LiRhAl2 (Fm-3m): calculated and measured properties

### Lattice constant a
| source | value | notes |
|---|---|---|
| DFT-r2SCAN | 5.993 Å | calculated |
| DFT-PBEsol | 5.982 Å | calculated |
| DFT-PBE | 6.033 Å | calculated |
| experiment | 5.977 Å | diffraction |

### Volume
| source | value | notes |
|---|---|---|
| DFT-PBE | 13.73 Å³/atom | calculated |
| WC | 13.56 Å³/atom | calculated |
| MS0 | 13.41 Å³/atom | calculated |
| PET-MAD-S 1.6 (machine-learned potential) | 13.51 Å³/atom | calculated |
| PET-OMat-S (machine-learned potential) | 13.7 Å³/atom | calculated |
| DFT-PBEsol | 13.38 Å³/atom | calculated |
| DFT-r2SCAN | 13.45 Å³/atom | calculated |
| HISS | 13.28 Å³/atom | calculated |
| DFT (LDA) | 13.11 Å³/atom | calculated |
| SCAN | 13.27 Å³/atom | calculated |
| CHGNet 0.3.0 (machine-learned potential) | 13.68 Å³/atom | calculated |
| r2SCAN+rVV10 | 13.38 Å³/atom | calculated |
| DFT-HSE06 | 13.38 Å³/atom | calculated |
| rSCAN | 13.42 Å³/atom | calculated |
| experiment | 13.35 Å³/atom | diffraction |